| formula | symmetry | system | method | remark | result | experimental value |
|---|---|---|---|---|---|---|
| VTa3Nb2C6 | P3m1 | - | PBEsol | - | elastic tensor component C33 564.4 GPa; elastic tensor component C44 258.4 GPa; VRH Poisson's ratio 0.226; polycrystalline longitudinal elastic wave velocity v_l 7.501 km s⁻¹; isotropic aggregate V_S 4.462 km s⁻¹; θ_D from elastic constants 669.2 K | - |
| GaInAsSb | Pmm2 | - | WC | - | theoretical bandgap 0.0 eV | - |
| RbAgH2I4 | I222 | - | MACE-MPA-0 (machine-learned potential) | without LO-TO splitting | maximum zone-center phonon frequency (no LO-TO splitting) 931 cm-1 | - |
| SrPtGe3 | I4mm | - | optB88-vdW | - | cell volume per atom 22 Å³ per atom | - |
| NbZrCN | R3m | same cell size and shape as VZrCN | rVV10 | - | electronic DOS in a window of about ±0.2 eV centered on the Fermi energy 0.317 states/eV per atom; average electron speed at the Fermi level 7.033 10⁵ m/s | - |
| wurtzite ZnTe | P63mc | +1.5% uniaxial strain along [11-20] | PET-OMat-S (machine-learned potential) | - | isotropic average of the lattice thermal conductivity tensor at 300 K 11.80 W m-1 K-1; phonon thermal conductivity perpendicular to the c-axis at 300 K 11.61 W m-1 K-1; lattice thermal conductivity in the c direction at 300 K 12.19 W m-1 K-1; lattice thermal conductivity (κ_xx + κ_yy + κ_zz)/3 at 300 K with one isotope per element 12.16 W m-1 K-1 | unstrained ZnTe (F-43m): thermal conductivity = 18 W/(m K) (300 K, lattice part), thermal conductivity = 18 W/(m K) (300 K) |
| BaSrF2 | R-3m | +3% biaxial strain in the (0001) plane | BLYP | - | cell volume per atom 31 Å³ per atom | - |
| MgCdZnTe3 | R3m | - | PBEsol | - | elastic tensor component C13 27.77 GPa; elastic tensor component C33 75.13 GPa; elastic tensor component C44 11.82 GPa; VRH Poisson's ratio 0.341; polycrystalline longitudinal elastic wave velocity v_l 3.455 km s⁻¹; isotropic aggregate V_S 1.695 km s⁻¹ | - |